Calculated properties

monoclinic Al$_{4}$GaSb$_{2}$N$_{3}$ (space group C2); PET-OMAD-S (machine-learned potential); V/N 16.2 Å³ per atom
InGa2AlSb3As (space group Amm2); r2SCAN (remark: doubtful: the gap is so narrow that the bands may be inverted); average electron effective mass 0.03 m_0
Ti2W7 (space group P-3m1); r2SCAN; electrical resistivity at 300 K 9.9 micro-ohm cm
LuWO4 (space group P2/c), +2.4% biaxial strain in the (010) plane; r2SCAN; longest Lu–X distance (X = first-shell neighbor) 2.317 Å; ε$_{zz}$ (z normal to the (010) plane) -2.822 %
orthorhombic Ni$_{2}$CuCa$_{2}$ (space group Immm); HSE06; density of states within about 0.2 eV of the Fermi energy 0.308 states/eV per atom
rhombohedral Al$_{4}$GaN$_{2}$As$_{3}$ (space group R3m); r2SCAN; lattice parameter a 3.647 Å; lattice parameter c 45.50 Å; theoretical density 4.090 g/cm³; mean nearest-neighbour distance 2.152 Å; minimum first-shell distance around N 1.873 Å; longest N–X distance (X = first-shell neighbor) 2.162 Å
orthorhombic W$_{2}$SiC (space group Imm2); TPSS; density of states within about 0.4 eV of the Fermi energy 0.285 states/eV per atom
triclinic Sc$_{3}$In$_{3}$Sn$_{2}$GeAl$_{3}$ (space group P$\bar{1}$); HSE06; enthalpy of formation -0.33 eV per atom
trigonal Cd$_{5}$HgS$_{2}$Te$_{4}$ (space group P3m1); r2SCAN+D4; computed minimum direct energy gap 0.350 eV
CaV2O6 (space group C2/m); LAK; computed minimum direct energy gap 3.383 eV
orthorhombic ZnNiSc$_{2}$Si$_{2}$ (space group Pmm2); PBEsol (remark: doubtful: it relaxed to a cell whose proportions differ from the given one's by over 8%; without LO-TO splitting); highest optical phonon frequency at Γ 388 1/cm
tetragonal copper gallium diselenide (CuGaSe$_{2}$) (space group P$\bar{4}$m2); BEEF-vdW; computed electronic band gap 0.00 eV [observed: CuGaSe2 (I-42d): band gap 1.68 eV (bulk)]
perovskite magnesium metagermanate; HSE06; computed minimum direct energy gap 5.080 eV [observed: MgGeO3 (Pbca): optical gap 5.68 eV (polycrystal, 295 K, diffuse reflectance)]
WMnSrBaO₆ (space group No. 216); MACE-MPA-0 (machine-learned potential) (remark: doubtful: the cell and its end members may not have kept one structure); ΔH$_{mix}$ relative to Ba$_{2}$MnWO$_{6}$ (Fm$\bar{3}$m) and Sr$_{2}$MnWO$_{6}$ (Fm$\bar{3}$m) 5.069 meV atom⁻¹
trigonal V$_{2}$TiMo$_{3}$C$_{6}$ (space group P3m1); PET-OMAD-S (machine-learned potential); V/N 9.6 Å³ per atom
4H hexagonal silver, uniaxial strain ε = +1.2% along [11$\bar{2}$0]; PBEsol; lowest zone-center optical phonon frequency (negative if imaginary) 52.51 1/cm
BaSiF6 (space group Fm-3m), +4.5% biaxial strain in the (001) plane; vdW-DF-cx; strain energy E$_{s}$ 27.28 meV atom⁻¹; mean in-plane stress (negative in compression) 4.147 GPa
Ga4Al2AsP5 (space group Cm); PBEsol; enthalpy of formation -0.43 eV per atom
Cd4HgSe5 (space group R3m), at 2 GPa; r2SCAN; V/N 28.0 Å³ per atom
WSi (space group P4/nmm), +2% uniaxial strain along [100]; PBEsol; density of states within about 0.2 eV of the Fermi energy 0.256 states/eV per atom; average band velocity magnitude at E$_{F}$ 4.631 10⁵ m/s; strain energy E$_{s}$ 4.954 meV atom⁻¹; applied uniaxial stress (σ > 0 for tension) 5.582 GPa
Mg4BiAsN6 (space group Cm); r2SCAN; theoretical density 4.877 g/cm³; mean nearest-neighbour distance 1.950 Å; lattice parameter a 5.865 Å; b-axis length 10.16 Å; lattice parameter c 5.315 Å; lattice parameter β (conventional cell) 90.32 °
monoclinic Mg$_{2}$Ca$_{2}$Sr$_{2}$AsP$_{3}$ (space group Cm); PBEsol; lowest zone-center optical phonon frequency (negative if imaginary) 81.85 1/cm
hexagonal aluminum monosulfide (AlS) (space group P6$_{3}$/mmc); HSE06+D3; lattice parameter a 3.548 Å; lattice parameter c 16.20 Å; theoretical density 2.220 g/cm³; mean nearest-neighbour distance 2.302 Å; minimum first-shell distance around S 2.302 Å; longest S–X distance (X = first-shell neighbor) 2.302 Å
monoclinic MoSTe (space group Cm), uniaxial strain ε = +1.5% along [010]; rVV10; lowest zone-center optical phonon frequency (negative if imaginary) 76.00 1/cm
orthorhombic Al$_{2}$GaN$_{3}$ (space group Imm2), cell parameters taken from ScAl$_{2}$N$_{3}$; r2SCAN+rVV10; computed electronic band gap 3.13 eV [observed: Al2GaN3 (alloy, P63mc): band gap 4.87 eV (film, optical transmittance and reflectance)]
cubic GaZr$_{6}$Si (space group Pm$\bar{3}$); SG4; V/N 19.8 Å³ per atom
orthorhombic MnNb$_{2}$Ta$_{2}$ (space group Fmmm); r2SCAN; V/N 16.4 Å³ per atom
trigonal Mo$_{2}$Ge (space group P$\bar{3}$1m); TM; enthalpy of formation 0.41 eV per atom
tetragonal NiCuLaGe$_{2}$ (space group I$\bar{4}$m2), cell parameters taken from LaCuAuGe$_{2}$; r2SCAN; phonon-limited in-plane resistivity ρ$_{ab}$ at 300 K 31.97 micro-ohm cm; phonon resistivity ρ$_{ph}$ parallel to c at T = 300 K 19.52 micro-ohm cm; electron-phonon coupling strength λ 0.476; electronic mean free path ℓ at 300 K 5.735 nm
GaAl5P5As (space group Cm), -2% biaxial strain in the (001) plane; GFN1-xTB (tight binding); V/N 21.0 Å³ per atom
monoclinic AlScTe$_{3}$ (space group P2$_{1}$/m); r2SCAN; V/N 33.3 Å³ per atom
orthorhombic Sc$_{2}$S$_{2}$Se (space group Immm); optB88-vdW; computed minimum direct energy gap 1.553 eV